When AlCl3IK (Pna21, #33) is calculated with DFT-r2SCAN, the calculated band gap is 5.18 eV.
When AgBr3Ca (R-3m, #166) is calculated with optB86b-vdW, the calculated band gap is 1.82 eV.
When IrLu5Mg4 (P4/mcc, #124) is calculated with a learned potential, which relaxed it where DFT didn't, the volume, as a learned potential alone relaxes it is 25.96 Å³ per atom, the formation energy, as a learned potential alone relaxes it is -0.153 eV per atom and the energy above rivals, as a learned potential alone relaxes it is 121 meV per atom.
We ran DFT-r2SCAN on Li4MgO3 (C2221, #20) and found that its density is 2.28 g/cm³ and its cohesive energy is 4.21 eV/atom.
We ran DFT-r2SCAN on Al9Ni2Si2Zr3 (I4/mmm, #139) and found that its net magnetic moment is 0.00 μB/atom.
We ran r²SCAN+U on KAgNi2F6 (Pmc21) and found that its density is 5.02 g/cm³ and its energy above competing phases is 10 meV/atom.
We ran r²SCAN+D4 on CCl2N2S2 (Cmme, #67) and found that its formation energy is 0.08 eV/atom.
When manganosite (manganous oxide) is calculated with spin-polarised G₀W₀@HSE06, the margin from the conduction edge up to the lowest empty d level by G0W0 from HSE06 is 2.02 eV.
We ran r²SCAN+rVV10 on CoMnN3P (Cm, #8) and found that its formation energy is -0.50 eV/atom.
We ran r²SCANh on AgF6LiNi (P42nm, #102) and found that its largest atomic moment is 1.63 μB, its magnetisation is 0.00 T and its lead of parallel spins over the best other order is -54 meV per magnetic atom.
When Co3Li2O8Y (R-3m, #166) is calculated with DFT-r2SCAN, the volume is 10.6 Å³/atom.
When Y3Mn5Fe (Imma) is calculated with DFT-r2SCAN, the formation energy is -0.01 eV/atom.
We ran r²SCAN+D4 on IrSeI (P63mc) and found that its calculated band gap is 0.67 eV.
In the lab, Ir2U (Fd-3m) shows a density of 19.62 g/cm³ (MgCu2 type (C15), 293 K, X-ray powder diffraction). We ran DFT-PBE on Ir2U (Fd-3m, #227) and found that its density is 19.39 g/cm³, its energy above competing phases is 42 meV/atom, its cohesive energy is 7.54 eV/atom and its states at Fermi level is 1.52 per eV per atom.
We ran r²SCAN+D3 on PBr2Cl11 (C2) and found that its calculated least direct gap is 2.48 eV.
When Be2CsKO3 (Fmm2, #42) is calculated with DFT-r2SCAN, the net magnetic moment is 0.00 μB/atom.
When CsCuF6Fe (P41, #76) is calculated with DFT-r2SCAN, the formation energy is -2.51 eV/atom.
We ran DFT-PBE on Ba2PdTe2 (Ibam) and found that its volume is 36.0 Å³/atom.
When the antiperovskite Ca3OSn (100) surface (Pm-3m, #221) is calculated with DFT-PBE, the surface energy is 0.93 J/m2.
We ran DFT-PBE on MgVO3 (P-1) (no spin) and found that its shear modulus is 79 GPa and its Young's modulus is 201 GPa.
When AgF6Ti (P21/c, #14) (element: Ag) is calculated with r²SCAN+U+V (U and V by linear response), the largest moment of an atom by r2SCAN+U+V is 0.58 μB.
In experiments on LaSb (Fm-3m), the formation enthalpy is -261.1 kJ/mol (300 K, direct-reaction isoperibol calorimetry). We ran DFT-r2SCAN on rock-salt LaSb (Fm-3m) (no spin) and found that its formation energy is -1.53 eV/atom.
When F2I2PbSr (P4/nmm, #129) is calculated with HSE06+D3, the volume is 25.2 Å³/atom.
When Na2PPt (P63/mmc, #194) is calculated with the learned potential PET-MAD, at its own relaxed structure and not DFT's, the volume in a learned potential, at its own relaxed structure is 21.05 Å³ per atom, the formation energy in a learned potential, at its own relaxed structures is -0.548 eV per atom and the energy above rivals in a learned potential, at its own relaxed structures is 84 meV per atom.
When CeSnZn (P-6m2, #187) is calculated with DFT-r2SCAN, the formation energy is -0.65 eV/atom.
We ran DFT-r2SCAN on NaNiF2 (P4/mmm) and found that its net magnetic moment is 0.00 μB/atom.
We ran DFT-r2SCAN on Ca2Lu2O5 (C2/m) and found that its volume is 13.5 Å³/atom.
When CsHgSe (Cm, #8) is calculated with HSEsol, the volume is 41.7 Å³/atom.
Measurements on MgAl2O4 (spinel, Fd-3m) find a formation enthalpy of -549.5 kcal/mol (298.15 K, activity-corrected Al-Mg melt equilibrium). We ran DFT-r2SCAN on magnesium aluminium oxide (R3m, #160) and found that its formation energy is -3.21 eV/atom.
When Fe2N3Sr2 (C2/c, #15) is calculated with DFT-PBE, the largest atomic moment is 1.47 μB, the magnetisation is 0.00 T, the size of the spin polarisation at Fermi level is 0.0 % and the lead of parallel spins over the best other order is -172 meV per magnetic atom.
In the lab, GaAs0.5Sb0.5 (alloy, F-43m) shows a band gap of 0.81 eV. When Ga2SbAs (I-42d) is calculated with r²SCANh, the calculated band gap is 1.11 eV.
When PbV2O5 (Pmmn) is calculated with constrained RPA (on PBEsol's bands without spin), the repulsion U in the frontier d bands by constrained RPA is 1.4 eV, the ratio U/W of the frontier d bands by constrained RPA is 1.29 and the ratio of the cost of moving an electron between two ions to its orbitals' spread by hopping is 1.45.